Within MACE-MPA-0 (machine-learned potential), ordered Al₀.₅In₀.₅P₃O₉ (P1, No. 1) is found to have a Voigt–Reuss–Hill shear modulus of 44.95 GPa, an aggregate Young's modulus Y (VRH) of 107.0 GPa, an ω_max(Γ) of the simulation cell of 1276 cm-1, a mixing energy relative to InP₃O₉ and AlP₃O₉ in the Cc structure of 0.414 meV atom⁻¹, a Poisson's ratio (Voigt–Reuss–Hill average) of 0.190 and a longitudinal wave velocity of the polycrystalline aggregate of 6.248 km/s.
Within PET-OMAD-S (machine-learned potential), ordered In₀.₂₅Ga₀.₇₅P₀.₅As₀.₅ (Pm, No. 6) is found to have a Voigt–Reuss–Hill shear modulus of 36.18 GPa, an aggregate Young's modulus Y (VRH) of 92.23 GPa, a mixing energy relative to In₂PAs and Ga₂PAs in the Pmn21 structure of 11.16 meV atom⁻¹, a Poisson's ratio (Voigt–Reuss–Hill average) of 0.274, a Vickers hardness HV from an empirical formula of 5.464 GPa and a longitudinal wave velocity of the polycrystalline aggregate of 4.872 km/s.
Within MACE-MPA-0+D3(BJ) (machine-learned potential), Bi4TeS3Se2 (P2/m) is found to have a Voigt–Reuss–Hill shear modulus of 15.82 GPa, an aggregate Young's modulus Y (VRH) of 41.50 GPa, an ω_max(Γ) of the simulation cell of 227.5 cm-1 and a mixing energy relative to Bi₂Te₂Se and Bi₂S₂Se in the P2/m structure of 41.59 meV atom⁻¹.
NiRb₂O₂ (I4/mmm, No. 139) was studied in GGA-PBE, where its Voigt–Reuss–Hill shear modulus equals 11.61 GPa, its aggregate Young's modulus Y (VRH) equals 29.97 GPa, its C11 equals 34.33 GPa, its C12 equals 14.54 GPa, its C13 equals 15.98 GPa and its C33 equals 59.98 GPa.
TaMo (Pm-3m) was studied in PET-MAD-S 1.6 (machine-learned potential), where its Voigt–Reuss–Hill shear modulus equals 76.37 GPa, its aggregate Young's modulus Y (VRH) equals 201.1 GPa, its ΔH_mix from the Im3̄m end members Mo and Ta equals -209.6 meV atom⁻¹, its Poisson's ratio (Voigt–Reuss–Hill average) equals 0.317, its longitudinal wave velocity of the polycrystalline aggregate equals 4.560 km/s and its transverse acoustic velocity vT in polycrystalline form equals 2.361 km/s.
Cs4PBr (R-3m) was studied in GGA-PBE, where its Voigt–Reuss–Hill shear modulus equals 3.50 GPa, its aggregate Young's modulus Y (VRH) equals 9.09 GPa, its C11 equals 13.16 GPa, its C12 equals 5.78 GPa, its C13 equals 4.90 GPa and its C33 equals 10.59 GPa.
HgTe (F-43m) was studied in PBE+D3 (remark: doubtful), where its Voigt–Reuss–Hill shear modulus equals 9.26 GPa, its aggregate Young's modulus Y (VRH) equals 25.73 GPa, its C11 equals 45.17 GPa, its C12 equals 35.86 GPa, its C44 equals 14.62 GPa and its Poisson's ratio (Voigt–Reuss–Hill average) equals 0.390. As measured, it has a shear modulus of 14.6 GPa (290 K, Hill average from single-crystal stiffnesses), a Young's modulus of 39.4 GPa (290 K, Hill average from single-crystal stiffnesses), a C11 of 54.8 GPa (zincblende, 290 K), a C12 of 36.6 GPa (cubic), a C44 of 21.1 GPa (single crystal) and a Poisson's ratio of 0.344 (isotropic average of measured elastic constants).
Within PET-OMAD-S (machine-learned potential), GaAlAsBi (R3m, No. 160) is found to have a Voigt–Reuss–Hill shear modulus of 23.21 GPa, an aggregate Young's modulus Y (VRH) of 60.12 GPa, a C11 of 79.76 GPa, a C12 of 30.16 GPa, a C13 of 32.47 GPa and a C33 of 91.38 GPa.
Within MACE-MPA-0 (machine-learned potential), RuCoNi (P21/m) is found to have a Voigt–Reuss–Hill shear modulus of 111.1 GPa and an aggregate Young's modulus Y (VRH) of 284.1 GPa.
Within GGA-PBEsol, ordered Mg₀.₅Cd₀.₅S₀.₂₅Se₀.₂₅Te₀.₅ (Pmm2, No. 25) is found to have a Voigt–Reuss–Hill shear modulus of 13.98 GPa, an aggregate Young's modulus Y (VRH) of 38.02 GPa, an ω_max(Γ) of the simulation cell of 314.0 cm-1 and a mixing energy relative to Cd₄SSeTe₂ and Mg₄SSeTe₂ in the Pmm2 structure of 0.452 meV atom⁻¹.
Within GGA-PBE, BaSeS (Cc, No. 9) is found to have a Voigt–Reuss–Hill shear modulus of 12.28 GPa and an aggregate Young's modulus Y (VRH) of 32.73 GPa.
Within MACE-MPA-0 (machine-learned potential), VTa₂C₃ (Immm, No. 71) is found to have a Voigt–Reuss–Hill shear modulus of 187.7 GPa and an aggregate Young's modulus Y (VRH) of 473.4 GPa.